Calculated properties

## I4/mmm TiAl3(001) on Cmc21 ZrGeTe4(010)
r²SCAN+rVV10 results
minimum distance across the interface d_min: 2.64 Å
interface dipole: -0.0200 eV

## R-3m As(0001) on I-42d MgGeP2(101), fit 2
r²SCAN+rVV10 results
remark: this method failed a lab check: work of separation
interfacial work of separation: 0.510 J m-2

## I41/amd ScPO4(110) on C2/c Nb2O5(100)
r²SCAN+rVV10 results
interfacial work of separation: 0.679 J m-2
minimum distance across the interface d_min: 2.13 Å
interface dipole: 0.528 eV

## Pmc2₁ InGaN₂(100) [wurtzite (11-20)] deposited on Fd3̄m Si(110)
r²SCAN+rVV10 with HSE06 band edges results
ΔEv (InGaN₂ relative to Si): -1.02 eV
ΔEc (InGaN₂ relative to Si): -0.539 eV

## P4/mmm Sr2Nb5O9(001) on Fm-3m Au(100), fit 2
r²SCAN+rVV10 results
interfacial work of separation: 1.52 J m-2
minimum distance across the interface d_min: 3.02 Å
junction contact potential: -3.34 eV

## rock-salt LaN (space group Fm3̄m)
r²SCAN results
average volume per atom: 18.7 Å3/atom
experimental value: volume 18.30 Å³/atom (diffraction)

## Fm3̄m Ca(110)/Aem2 Bi₂TeO₅(100), lattice match 2
r²SCAN+rVV10 results
remark: this method failed a lab check: work of separation
interfacial work of separation: 4.92 J m-2

## Pm3̄m PrCd(110)/F4̄3m BP(110)
r²SCAN+rVV10 results
minimum distance across the interface d_min: 2.50 Å
interface dipole: -1.98 eV

## Fd-3m TiW(111) [bcc (111)] on R-3m RbHoS2(0001), fit 2
r²SCAN+rVV10 with HSE06 band edges results
remark: this method failed a lab check: a barrier's change between two metals on one substrate; 4f levels left out
Ec − EF at the interface: 2.82 eV
EF − Ev at the interface: 0.339 eV

## CsLaCdSe₃ (space group Cmcm)
r²SCAN+rVV10 results
ρ: 5.15 g cm⁻³
energy relative to the most stable decomposition products: -7 meV atom⁻¹
cohesive energy per atom: 4.06 eV atom⁻¹

## Cmce BaSiN₂(010)/Fm3̄m KCl(110)
r²SCAN+rVV10 results
interfacial work of separation: 0.414 J m-2
minimum distance across the interface d_min: 2.91 Å
interface dipole: -0.787 eV

## a-Al₂O₃–W₃Ir interface
r²SCAN results
remark: a learned potential made the glass
work function of the separated electrode: 4.51 eV
unrelaxed work of adhesion: 2.55 J m-2

## Pnma TlAgTe(001)/R3̄m SnSb₂Te₄(0001)
r²SCAN+rVV10 results
interfacial work of separation: 0.318 J m-2
minimum distance across the interface d_min: 2.90 Å
interface dipole: -0.195 eV

## P4/mmm MnPt(101)/P4/mmm MnIr(101)
r²SCAN+rVV10 results
interfacial work of separation: 4.79 J m-2
minimum distance across the interface d_min: 2.66 Å
junction contact potential: 0.102 eV

## InAlN (In fraction 0.125)/GaN heterojunction grown on AlN(0001)
HSE06 + SOC results
remark: this method failed a lab check: barrier for holes
ΔEv (In₀.₁₂₅Al₀.₈₇₅N relative to GaN): -0.557 eV

## Pnma Ca₂SiO₄(100)/R3̄m RbTbSe₂(101̄1)
r²SCAN+rVV10 results
interfacial work of separation: 0.643 J m-2
minimum distance across the interface d_min: 2.72 Å
interface dipole: -0.129 eV

## Im3̄m Na(110)/P2₁/m Nb₂Se₃(101̄)
r²SCAN+rVV10 results
interfacial work of separation: 0.998 J m-2
minimum distance across the interface d_min: 2.81 Å
junction contact potential: -1.96 eV

## I4/mmm Ba₂SnO₄(001)/I4₁/amd CaCrO₄(101)
r²SCAN+rVV10 results
interfacial work of separation: 0.661 J m-2
minimum distance across the interface d_min: 2.26 Å
interface dipole: -0.591 eV

## PbZrO₃/SrSnO₃ heterojunction grown on PbSn₀.₇₅Ti₀.₂₅O₃(001)
a dielectric-dependent hybrid + SOC results
ΔEv (PbZrO₃ relative to SrSnO₃): 1.45 eV
calculated bandgap of PbZrO₃: 3.37 eV
calculated bandgap of SrSnO₃: 4.33 eV

## I4/mmm Ba2SnO4(001) on Pnma BaCu2Se2(100)
r²SCAN+rVV10 results
interfacial work of separation: 1.06 J m-2
minimum distance across the interface d_min: 1.83 Å
interface dipole: -2.36 eV

## SrMg₅Si₂ (space group Immm), (010)-oriented surface
r²SCAN results
surface energy per unit area: 0.73 J m-2

## a-SiO₂–Sr₃Hf interface
r²SCAN results
remark: a learned potential made the glass
WF_eff: 2.95 eV
work function of the separated electrode: 2.53 eV

## Fm-3m Al(111) on P-31m PbSb2O6(10-11)
r²SCAN+rVV10 with HSE06 band edges results
remark: this method failed a lab check: a barrier's change between two metals on one substrate
Ec − EF at the interface: 0.433 eV
EF − Ev at the interface: 2.78 eV

## Fm3̄m Al(110)/Fd3̄m Y₂Ti₂O₇(110)
r²SCAN+rVV10 results
remark: this method failed a lab check: work of separation
interfacial work of separation: 0.949 J m-2